First-principles data

HfWSn2O8 (Pmmm)
functional: PBE
calculated bandgap energy: 0.00 eV

cubic ZnSe
functional: PBE+D3
remark: without LO-TO splitting
highest Γ-point phonon frequency: 211 cm⁻¹
observed: highest zone-centre phonon 205 cm⁻¹ (zinc blende, powder, 300 K, Raman scattering)

Ti4MoC5 (R-3m), +1% [0001] uniaxial strain
functional: PET-MAD-S 1.6 (machine-learned potential)
V/N: 10.3 Å3/atom

In3GaAl2P6 (P3m1), under +1.12% shear between [11-20] and [0001]
functional: HSE06@PBE
calculated direct gap E_g,dir: 1.613 eV

ordered Cd0.2Zn0.8S0.8Te0.1Se0.1 (Pm), -0.75% [100] uniaxial strain
functional: Stillinger-Weber (force field)
V/N: 21.9 Å3/atom

Cd3ZnS4 (P3m1)
functional: PBE
V/N: 24.6 Å3/atom

Cr3Si-type Mo3Os, under biaxial strain of +2.4% in the (001) plane
functional: r2SCAN
V/N: 15.8 Å3/atom
observed: unstrained Mo3Os (Pm-3n): volume 15.34 Å³/atom (diffraction)

InGaAlSb3 (Imm2)
functional: HSE06@PBE
calculated bandgap energy: 0.84 eV

Na2CdPb (F-43m)
functional: LAK
calculated bandgap energy: 0.00 eV

ordered Cd0.5Mg0.5Cl2, nanosheet, biaxially strained in plane by +1.6%
functional: PET-MAD-S 1.6+D3(BJ) (machine-learned potential)
E_strain: 2.925 meV atom⁻¹
mean normal membrane stress (tension positive): 0.701 N/m

La2Mn2O3Se2 (I4/mmm), no spin
functional: PBE
lattice parameter along the a axis: 3.983 Å
cell length c: 18.06 Å
theoretical density: 6.880 g/cm3
mean nearest-neighbour distance: 2.281 Å
observed: La2Mn2O3Se2 (I4/mmm): a = 4.127, c = 18.806 Å (single crystal, 100 K, single-crystal X-ray diffraction)

La2TiRuO6 (P4/mmm)
functional: r2SCAN
average DOS within approximately ±0.2 eV of the Fermi level: 0.238 states/eV per atom

Zr2TaCo2Si3 (Cmc21), +1.6% biaxial strain in the (001) plane
functional: r2SCAN
average DOS within approximately ±0.4 eV of the Fermi level: 0.601 states/eV per atom

ordered Mg0.2Cd0.8O (R3m)
functional: SevenNet-l3i5+D3(BJ) (machine-learned potential)
incompressibility: 105 GPa

FeCoPt2B2 (Fmm2)
functional: PBEsol
average DOS within approximately ±0.2 eV of the Fermi level: 0.710 states/eV per atom
electron spin polarization in an energy window around E_F: -40.88 %
highest spin moment of any atom: 2.270 μ_B

ScTaO4 (Pnc2)
functional: SevenNet-l3i5 (machine-learned potential)
G_VRH: 67.28 GPa
VRH Young's modulus: 177.3 GPa
ν_H: 0.318
longitudinal wave velocity of the polycrystalline aggregate: 6.129 km s⁻¹
speed of sound (shear waves, polycrystal): 3.168 km s⁻¹
θ_D from the mean sound velocity: 461.6 K

WC (P63mc)
functional: PBEsol
V/N: 12.4 Å3/atom
observed: WC (P-6m2): volume 10.38 Å³/atom (diffraction)

GdZnTl (P63/mmc), under biaxial strain of +1.6% in the (0001) plane
functional: r2SCAN
magnetic moment per atom: 2.52 Bohr magnetons per atom

LaRu2Ge2 (I4/mmm)
functional: PBEsol
theoretical density: 8.813 g/cm3
mean nearest-neighbour distance: 2.603 Å
lattice parameter along the a axis: 4.270 Å
cell length c: 10.05 Å
average La-site bond length (18 nearest neighbors): 3.344 Å
observed: a = 4.314, c = 10.129 Å (polycrystal, X-ray diffraction)

EuAl2GeSn (Pnma)
functional: PBE+U
V/N: 25.4 Å3/atom

ordered Cd0.5Zn0.5Te0.875Se0.125 (P3m1)
functional: PET-OMat-S (machine-learned potential)
V/N: 32.1 Å3/atom

MgZn3O4 (Cm), +1% uniaxial strain along [001]
functional: PBE
m_h* (harmonic average over directions): 0.652 mₑ
E_strain: 0.439 meV atom⁻¹
uniaxial stress (+ tensile, − compressive): 1.097 GPa

ordered PtS0.5Se0.5Te (Pm), under biaxial strain of +1% in the (001) plane
functional: rev-vdW-DF2
average DOS within approximately ±0.2 eV of the Fermi level: 0.323 states/eV per atom
E_strain: 1.230 meV atom⁻¹
mean in-plane stress (negative in compression): 1.073 GPa

wurtzite-derived orthorhombic ZnSnN2 (Pna21)
functional: PBE
formation energy from the elements: 0.06 eV/atom

α-quartz SiO2 (P3221)
functional: CHGNet 0.3.0+D3(BJ) (machine-learned potential)
V/N: 12.7 Å3/atom
observed: volume 12.58 Å³/atom (diffraction)

Ga2S3 (P-3m1)
functional: PET-OMat-S+D3(BJ) (machine-learned potential)
incompressibility: 54 GPa
observed: Ga2S3 (Cc): bulk modulus 47 GPa (powder, high-pressure X-ray diffraction)

Sn3SSe5 (P3m1), -3% [0001] uniaxial strain
functional: PBE+D3(BJ)
remark: doubtful: the gap is so narrow that the bands may be inverted
electron band mass: 0.25 mₑ

2H-SiC (P63mc)
functional: HSE06
calculated bandgap energy: 3.19 eV
observed: band gap 3.3 eV (2H)

ordered Sc0.5Ga0.5N (P3m1), under biaxial strain of +3% in the (11-20) plane
functional: PBEsol
remark: doubtful
m_h* (harmonic average over directions): 0.961 mₑ

Mo2IrCu (Pmm2), at 4 GPa
functional: PBEsol
longest Ir bond length in the first coordination shell: 2.780 Å
volumetric change: -1.349 %

Ga2PSb (R3m), +1% biaxial strain in the (0001) plane, other dimensions held
functional: PBE
average DOS within approximately ±0.2 eV of the Fermi level: 0.053 states/eV per atom
E_strain: 1.875 meV atom⁻¹
mean in-plane stress (negative in compression): 1.306 GPa

LiScTaS4 (P2/m)
functional: PBEsol
V/N: 18.4 Å3/atom